Computed values

Formula; Symmetry; Functional; Theoretical bandgap energy [eV]; observed
Cs₂PbCdO₄; I4̄, tetragonal; HSE06; 2.33; -
FePS3; C2/m; HSE06; 2.61; -
Mg₃MoN₄; P2/c, monoclinic; r2SCAN; 1.28; -
CsHgBr₃; R3̄c, rhombohedral; HSE06; 0.00; CsHgBr3 (trigonal noncentrosymmetric, P32): band gap 3.0 eV (powder, UV-vis diffuse reflectance)
RuIr₁₁; P1̄, triclinic; r2SCAN; 0.00; -
cristobalite-type BPO4; I-4; PBE0; 10.25; -
Sr₂MnO₃; Immm, orthorhombic; HSE06; 0.00; -
LaMoS₃; Pnma, orthorhombic; r²SCAN+rVV10; 0.63; -
TlSr₄Hf₁₂TaO₃₂; P1̄, triclinic; HSE06; 5.22; -
Mg3CoFe8O16; I-42d; r²SCAN+U; 1.20; -
GeRu₂O₇; P1̄, triclinic; r²SCAN+rVV10; 0.00; -
RhSCl; R3̄m, rhombohedral; HSE06; 1.86; -
SrAlC₂; R3̄m, rhombohedral; HSE06; 1.50; -
BaCoTe3; P21/c; r2SCAN; 0.00; -
RbTlBiF6; P21/c; HSE06; 2.39; -
GeSi2O6; P3212; r2SCAN; 5.57; -